PET-OMat-S (machine-learned potential) predicts that Li$_2$PbNP (space group P4/mmm, #123) (remark: without LO-TO splitting) has a highest-frequency Γ mode without LO–TO splitting of 576 cm^-1.
PET-OMat-S (machine-learned potential) gives GeSi$_2$O$_6$ (space group C2, #5) (+2% uniaxial deformation along [100]) (remark: without LO-TO splitting) a highest-frequency Γ mode without LO–TO splitting of 1093 cm^-1.
DFT-PBEsol gives a free-standing 2D crystal of WSSe (+1.5% in-plane biaxial strain) (remark: without LO-TO splitting) a highest-frequency Γ mode without LO–TO splitting of 413 cm^-1.
PBE+D3 gives Sn$_2$GeSi (space group P$\bar{4}$m2, #115) (remark: without LO-TO splitting) a highest-frequency Γ mode without LO–TO splitting of 318 cm^-1.
DFT-PBE predicts that SiGe (space group Pmma) (+2.4% biaxial strain in the (100) plane, other dimensions held) (remark: without LO-TO splitting) has a highest-frequency Γ mode without LO–TO splitting of 448 cm^-1. In the lab, Si0.5Ge0.5 (diamond-type random alloy, Fd-3m) shows a highest zone-centre phonon of 490 cm⁻¹ (film, 300 K, Raman scattering).
DFT (r2SCAN) gives TiGe (space group F-43m) (remark: without LO-TO splitting) a highest-frequency Γ mode without LO–TO splitting of 261 cm^-1.
DFT (LDA) predicts that a free-standing 2D crystal of Zn$_2$NBr (+1% in-plane biaxial strain) (remark: without LO-TO splitting) has a highest-frequency Γ mode without LO–TO splitting of 644 cm^-1.
DFT-PBEsol predicts that Mg2CdZnO4 (space group P4mm) (remark: without LO-TO splitting) has a highest-frequency Γ mode without LO–TO splitting of 566 cm^-1.
DFT (LDA) predicts that Pb$_2$CdCl$_6$ (space group P3m1, #156) (remark: without LO-TO splitting) has a highest-frequency Γ mode without LO–TO splitting of 224 cm^-1.
DFT (LDA) gives α-MnS (at p = 6 GPa) (remark: not the ground state; without LO-TO splitting) a highest-frequency Γ mode without LO–TO splitting of 315 cm^-1. In the lab, MnS (rock salt, Fm-3m) at ambient pressure shows a highest zone-centre phonon of 185 cm⁻¹ (infrared reflectance).
Tersoff (force field) predicts that wurtzite GaN (remark: without LO-TO splitting) has a highest-frequency Γ mode without LO–TO splitting of 788 cm^-1. Experiment gives it a highest zone-centre phonon of 692 cm⁻¹ (300 K, inelastic x-ray scattering).
DFT-PBEsol gives cinnabar HgTe (under biaxial strain of -2% in the (0001) plane) (remark: without LO-TO splitting) a highest-frequency Γ mode without LO–TO splitting of 163 cm^-1. Measurements on HgTe (zinc blende, F-43m) find a highest zone-centre phonon of 116 cm⁻¹ (film, 1.5 K, resonant Raman scattering).